CuH2C10O4F12 (P-1): calculated and measured properties

Volume: experiment: 12.02 Å³/atom (100 K, diffraction) | calculated: r2SCAN+rVV10 11.15 Å³/atom; r2SCAN+D3(BJ)-ATM 11.7 Å³/atom; optPBE-vdW 11.63 Å³/atom